First-principles data

[DFT (r2SCAN)] triclinic Li₃MgTaO₅ (P1̄): modulus of elasticity in shear = 68 GPa, Young's modulus = 169 GPa
[DFT (r2SCAN)] orthorhombic RbKAl₂Ta₂O₆F₆ (Imm2): V/N = 14.5 Å3/atom
[HSE06, as a correction to r²SCAN+rVV10] orthorhombic Rb₃Al₂AsSe₃ (Pnma), (101) surface: IP (HSE06) = 3.39 eV, E_vac − E_C (HSE06) = 0.82 eV
[DFT (r2SCAN)] tetragonal Ta₉Au₂ (I4/mmm): heat of formation = -0.07 eV per atom
[r²SCAN+rVV10] zircon-type scandium vanadate (I4₁/amd): heat of formation = -3.20 eV per atom
[DFT (r2SCAN)] tetragonal strontium zinc oxide (P4̄m2): heat of formation = -2.17 eV per atom
[hybrid DFT (HSE06)] tetragonal Na₈GdGa₅Ge₆O₂₄(BH₄)₂ (P4̄): calculated minimum direct band gap = 5.48 eV
[DFT (r2SCAN)] tetragonal IrCu₁₇P₉ (I4̄m2): modulus of elasticity in shear = 51 GPa, Young's modulus = 136 GPa
[DFT (r2SCAN)] monoclinic Ni₃₇B₃₆ (C2), (110) surface, NM calculation: surface energy = 1.51 J/m2
[DFT (r2SCAN)] rhombohedral Ba₂Gd₅Sb₃Te₄ (R3̄m): mass density = 6.83 g/cm3, energy relative to competing phases = 39 meV/atom, atomization energy per atom = 4.55 eV per atom, D(E_F) = 0.34 per eV per atom
[r²SCAN+rVV10] triclinic NaFe₂(AsO₄)(SO₄)₂ (P1̄), neutral O vacancy (V_O), at the O-rich extreme: ΔE_f = 2.40 eV
[r²SCAN+U] Fe2SiO4 (R-3): modulus of elasticity in shear = 22 GPa, Young's modulus = 63 GPa [experimental value: Fe2SiO4 (Pnma): Young's modulus 141 GPa (296 K, from the bulk modulus and Poisson's ratio measured by Chung); Fe2SiO4 (olivine, Pnma): shear modulus 50.9 GPa (single crystal, 298 K, Hill average of single-crystal constants, resonance)]
[DFT (r2SCAN)] Be4ThN4 (Cmmm): energy relative to competing phases = 50 meV/atom
[hybrid DFT (HSE06)] Cs3Bi2Cu3O6 (R-3m): calculated minimum direct band gap = 2.78 eV, calculated energy gap including spin-orbit interaction = 2.69 eV, mass density = 5.36 g/cm3, energy relative to competing phases = 86 meV/atom
[r²SCAN+rVV10] orthorhombic CuBS₂ (Pmc2₁): heat of formation = -0.42 eV per atom
[DD-r²SCANH with spin-orbit coupling] tetragonal KInTe₂ (I4/mcm): DD-r²SCANH E_g(min. direct) − E_g(fundamental) = 0.38 eV
[DFT (r2SCAN)] orthorhombic Hf₂Nb₃CuSi₃ (Pnma): incompressibility = 177 GPa
[DFT (r2SCAN)] ScHfSi4 (Amm2), slab: large: H adsorption energy (r2SCAN) = -0.84 eV, N adsorption energy (r2SCAN) = -1.49 eV, r2SCAN adsorption energy of H relative to that of N = 0.65 eV
[DFT (r2SCAN)] Ni4B3 (Pnma), (013) surface: H adsorption energy (r2SCAN) = -0.52 eV, S adsorption energy (r2SCAN) = -1.77 eV, r2SCAN adsorption energy of H relative to that of S = 1.26 eV
[DFT (r2SCAN)] hexagonal V₄P₃S (P6₃/mmc): V/N = 14.2 Å3/atom
[DFT (r2SCAN)] orthorhombic HfZr₂Ni₂ (Pnnm), (010) surface, NM calculation: surface energy = 1.95 J/m2
[r²SCAN+rVV10] In3Mo2Te4Se3 (P-6): V/N = 29.0 Å3/atom
[r²SCAN+rVV10] monoclinic LiTl₅Ag₄S₁₀ (Pc), neutral Ag vacancy (V_Ag), at the Ag-rich extreme: ΔE_f = 1.09 eV
[r²SCAN+rVV10] half-Heusler ZrCoSb (F4̄3m): net magnetic moment μ = 0.00 Bohr magnetons per atom
[r²SCAN+rVV10] triclinic K₂PbSnBr₂Cl₄ (P1), (1̄11) surface: surface energy = 0.24 J/m2
[DFT (r2SCAN)] cubic Nb₃Al₂C (P4₁32): V/N = 14.9 Å3/atom
[DFT (r2SCAN)] tetragonal Ir₃PdSi₂ (P4̄m2), (211) surface: surface energy = 2.30 J/m2
[DFT (r2SCAN)] tetragonal BaMgSn (P4/nmm): heat of formation = -0.70 eV per atom
[the study of doping limits (r²SCAN+rVV10, against HSE06's band edges)] chalcopyrite-ordered In₀.₅Ga₀.₅As: n-type Fermi-level limit below E_C = -0.75 eV, E_pin(p-type) − E_VBM = -0.71 eV
[DFT (r2SCAN)] mercury indium sulfide thiospinel: hydrogenic acceptor binding energy = 64.48 meV, acceptor Bohr radius = 6.2 Å, donor level depth E_C − E_D (hydrogenic model) = 4.1 meV, hydrogenic donor radius = 97.7 Å, static relative permittivity ε_r screening a point charge = 18.0
[r²SCANh] monoclinic In₈Ga₆AlMoF₃₂ (P2/m): mass density = 4.50 g/cm3, energy relative to competing phases = 65 meV/atom
[DFT (r2SCAN)] LaAg2Cd8In (I41/amd), (210) surface, slab: large: H adsorption energy (r2SCAN) = -0.16 eV